W2Sn2S5Te3 (P3m1), under biaxial strain of +0.5% in the (0001) plane by rev-vdW-DF2 → V/N 22.9 Å³ per atom
rutile nickelous fluoride by DFT-PBE (remark: not the ground state) → net magnetic moment μ 0.00 Bohr magnetons per atom
bismuth sulphide (Bi2S3), 2D slab, under an in-plane biaxial strain of +3.6% by PBE+D3 → valence band maximum below the vacuum level 6.44 eV
Ru6CN2 (P312) by DFT-PBEsol → electronic DOS in a window of about ±0.2 eV centered on the Fermi energy 0.939 states/eV per atom
ordered Sn0.5Si0.5O2 (P2_1) by DFT-PBEsol → V/N 14.7 Å³ per atom
TaTiS2Se2 (C2/m) by PBE+D3(BJ) → ΔH_f -1.13 eV/atom
Zr2PtS3Se3, sheet by PBE0@PBE → theoretical bandgap energy 2.22 eV
In3AlP2Sb2 (R3m), uniaxial [11-20] strain of +1% by DFT-r2SCAN → ΔE vs. the undeformed cell 0.409 meV per atom, uniaxial stress σ (positive in tension) 0.581 GPa
Cs2AgTaS4 (Fddd) by DFT-PBEsol → maximum distance from S to its first-shell neighbors 2.514 Å
rhombohedral dibismuth triselenide by PET-OMAD-S+D3(BJ) (machine-learned potential) → polycrystalline shear modulus in the Voigt-Reuss-Hill approximation 23.43 GPa, Young's modulus E in the Hill approximation 60.52 GPa, second-order elastic constant C11 81.13 GPa, second-order elastic constant C12 27.22 GPa, second-order elastic constant C13 38.30 GPa, second-order elastic constant C33 65.76 GPa; vs experimental value: Bi2Se3 (R-3m): Young's modulus = 110.2 GPa (Se-deficient, Bi-rich, c-axis-oriented film on InP(111), nanoindentation)
PtNiSi2 (P4mm) by DFT-PBEsol (remark: without LO-TO splitting) → highest Γ-point phonon frequency 414 cm⁻¹
ordered Cu2Sb0.5As0.5 (P4mm) by DFT-PBE → V/N 15.7 Å³ per atom
MnGa2Al (Fm-3m), in the MnPt2Al lattice by rSCAN → net magnetic moment μ 0.97 Bohr magnetons per atom
Ge4Si3C (Cm) by DFT-r2SCAN → electronic DOS in a window of about ±0.2 eV centered on the Fermi energy 0.090 states/eV per atom
Ba3Zr2HfO9 (P4/mmm) by DFT-PBEsol → V/N 14.5 Å³ per atom
lanthanum oxide fluoride (LaOF) (P4/nmm) by DFT-HSE06 → theoretical direct gap E_g,dir 3.763 eV
MgZnGe2O6 (R3) by DFT-PBEsol (remark: doubtful) → hole effective mass (harmonic mean over directions) 2.422 m_e
SnGeTi2O8 (P3) by HSEsol → theoretical bandgap energy 5.39 eV
CaGa2P2 (P6_3/mmc), +2.4% (0001) biaxial strain, out-of-plane dimension fixed by HSE06@PBE (remark: doubtful: the step to a band edge, which was taken from another method's bands, may not hold here) → theoretical bandgap energy 0.62 eV
ZrSnSe4 (P2/m) by DFT-r2SCAN (remark: doubtful: it includes the strain energy of another functional's geometry) → ΔH_f -0.93 eV/atom
Hg2ZnTe3 (C2), under biaxial strain of -2% in the (100) plane by PET-OMat-S (machine-learned potential) → min. optical phonon freq. at Γ (imag. as negative) 25.47 cm⁻¹
In3P2As (P3m1) by DFT-PBE → V/N 27.5 Å³ per atom
ordered In0.5Ga0.5N (P3m1), uniaxial [11-20] strain of -0.5% by DFT-PBEsol → V/N 13.4 Å³ per atom
Co2NiCu2 (R3m), under biaxial strain of -0.5% in the (0001) plane by DFT-PBEsol → lattice parameter a 2.456 Å, unit-cell edge length c 30.57 Å, mass density 9.470 g/cm3, average nearest-neighbor distance 2.433 Å, distance from copper to the closest atom in its first coordination shell 2.456 Å, maximum distance from Cu to its first-shell neighbors 2.533 Å
ScB2As3 (Cmc2_1), 16 GPa by LAK → theoretical bandgap energy 0.00 eV
ordered In0.25Ga0.75P (P-4m2) by DFT-PBEsol → Debye temperature Θ_D from the average sound velocity 388.4 K
CuVOSe (Pmm2) by TPSS → net magnetic moment μ 0.45 Bohr magnetons per atom
InGaAlP3 (Imm2), under biaxial strain of +3% in the (001) plane by DFT-r2SCAN → hole effective mass (harmonic mean over directions) 0.294 m_e
Ga2O3 (R3m), on the lattice of Al2O3 by DFT-PBE → average nearest-neighbor distance 1.883 Å, average distance from the Ga site to the atoms in its nearest-neighbour shell 1.923 Å
Ba2PCl (R-3m), uniaxial [11-20] strain of +0.8% by revPBE+D3(BJ) → V/N 35.0 Å³ per atom; vs experimental value: unstrained Ba2PCl (R-3m): volume = 35.15 Å³/atom (diffraction)
Rb5PI2 (P4/mmm), at 1 GPa by PBE+D3(BJ) → relative volume change -11.23 %
W4GaSe8 (F-43m) by SevenNet-l3i5 (machine-learned potential) → polycrystalline shear modulus in the Voigt-Reuss-Hill approximation 30.46 GPa, Young's modulus E in the Hill approximation 81.22 GPa, second-order elastic constant C11 117.4 GPa, second-order elastic constant C12 63.17 GPa, second-order elastic constant C44 32.93 GPa, Voigt-Reuss-Hill Poisson ratio ν_VRH 0.333